InAl5As6 (indium aluminum arsenide) in P3m1, +1.2% shear strain between [1-100] and [11-20] / MS2 / calculated energy band gap 1.12 eV
luzonite Ga0.75Al0.25As in P-43m, at 6 GPa / PBE / calculated minimum direct energy gap 1.030 eV; vs measured: Ga0.75Al0.25As (alloy, F-43m): band gap = 1.81 eV (film, 300 K, direct, reflectivity)
Sc2TaBiN4 (scandium tantalum bismuth nitride) in P-6m2 / PBE / ΔH_f -0.98 eV per atom
ordered Ga0.5Al0.5P in P-4m2 / PBE / softest optical mode frequency at q = 0 (negative if unstable) 122.8 1/cm / ε_∞ (isotropic average) 9.336 / polarization-averaged long-wavelength refractive index 3.055
LiFe2ZnAs2 (lithium iron zinc arsenide) in P4mm, -1% uniaxial strain along [001] / PBE (remark: without LO-TO splitting) / maximum zone-center phonon frequency (no LO-TO splitting) 409 1/cm
ordered Ge0.5Si0.5C in P63mc, on the lattice of SnSiC2 / PBE / bulk modulus B_0 86 GPa
CdAuSb (cadmium gold antimonide) in P4/nmm / WC / DOS within ~0.4 eV of E_F 0.299 states/eV per atom
Bi2 Ge1 Se2 Te2, nanosheet / HSE06@PBE (remark: doubtful) / IP 6.26 eV
As1 In6 P5 in P3m1 / PBEsol / ΔH_f -0.20 eV per atom
delta-AuSn in P63/mmc, +2% uniaxial strain along [11-20] / PET-MAD-S 1.6 (machine-learned potential) / strain energy per atom 1.557 meV per atom / σ_uniaxial (tensile > 0) 0.980 GPa
Hf2TiNb3N6 (hafnium titanium niobium nitride) in P3m1, -1.5% uniaxial strain along [11-20] / PET-OMAD-S (machine-learned potential) / strain energy per atom 2.586 meV per atom / σ_uniaxial (tensile > 0) -5.085 GPa
Pt2MnGa intermetallic in Fm-3m, on the lattice of Co2MnGa / RPBE / calculated energy band gap 0.00 eV
GeSiO4 in P-421m / PBE / low-frequency dielectric constant 13.8
NbMoN2Br2 in P-6m2 / PBEsol / ΔH_f -0.10 eV per atom
Cu3SbSe4 in I-42m, +3% biaxial strain in the (001) plane / PBE / volume 24.7 Å3/atom; vs measured: unstrained Cu3SbSe4 (I-42m): volume = 22.59 Å³/atom (diffraction)
simple cubic germanium / PBE / ρ_calc 6.056 g/cc / average nearest-neighbour interatomic distance 2.710 Å / cell length a 2.711 Å / mean distance between the germanium site and the 3 closest atoms 2.710 Å; vs measured: Ge (Fd-3m): density = 5.3 g/cm³ (grey-white form)
Bi2 Ge1 Te4 in I-4m2 / MACE-MPA-0 (machine-learned potential) / volume 33.9 Å3/atom; vs measured: Bi2 Ge1 Te4 (R-3m): volume = 29.61 Å³/atom (diffraction)
ZrTi2N3 in P-3m1 / PBE / volume 10.5 Å3/atom
lithium metathioborate in P3m1, +1% uniaxial strain along [0001] / rev-vdW-DF2 / conduction-band effective mass 0.41 mₑ
MgLa4Ni intermetallic in F-43m / PBE / magnetic moment per atom 0.00 μ_B/atom
SnWSe4 (tin tungsten selenide) in P2/m / vdW-DF-cx / calculated energy band gap 0.00 eV
HfWTi2Si4 in Pm, +2% biaxial strain in the (010) plane / PBE / DOS within ~0.2 eV of E_F 0.529 states/eV per atom / strain energy per atom 8.650 meV per atom / mean in-plane stress (negative in compression) 4.535 GPa
Cl3 O1 Ta1 in P42/mnm, at 1.5 GPa / rev-vdW-DF2 / volume 21.2 Å3/atom
Co2HfSi2 (cobalt hafnium silicide) in I4/mmm, +0.8% uniaxial strain along [001] / PBEsol (remark: without LO-TO splitting) / maximum zone-center phonon frequency (no LO-TO splitting) 529 1/cm
ordered Hf0.5Zr0.5 in P-6m2 / PBEsol / cell length a 3.172 Å / cell parameter along the c axis 5.054 Å / ρ_calc 10.17 g/cc / average nearest-neighbour interatomic distance 3.121 Å / shortest distance between zirconium and a neighbouring atom 3.121 Å
Mg2Sn3O5 (magnesium tin oxide) in R3m / SevenNet-0 (machine-learned potential) / ΔH_f -1.61 eV per atom
Cu4In3AlO8 (copper indium aluminum oxide) in P2/m, +1% uniaxial strain along [001] / r²SCAN / calculated minimum direct energy gap 0.876 eV
BaCaTi2O6 (barium calcium titanium oxide) in Imm2, -3% uniaxial strain along [100] / rigid-ion Morse (force field) (remark: doubtful) / strain energy per atom 9.195 meV per atom / σ_uniaxial (tensile > 0) -8.248 GPa
Sb2S3, sheet / PBE / IP 5.35 eV
ordered Mg0.5Cd0.5F2 in Cmmm, +1.5% biaxial strain in the (010) plane / PBEsol / longest Mg–neighbour distance in the first coordination sphere 2.063 Å / strain perpendicular to the (010) plane -0.617 %
YScGaN3 (yttrium scandium gallium nitride) in P3m1, -3.6% biaxial strain in the (0001) plane, other dimensions held / HSE06 / calculated minimum direct energy gap 2.686 eV
C1 Mo1 Si1 Ta1 in R3m / r²SCAN / volume 13.6 Å3/atom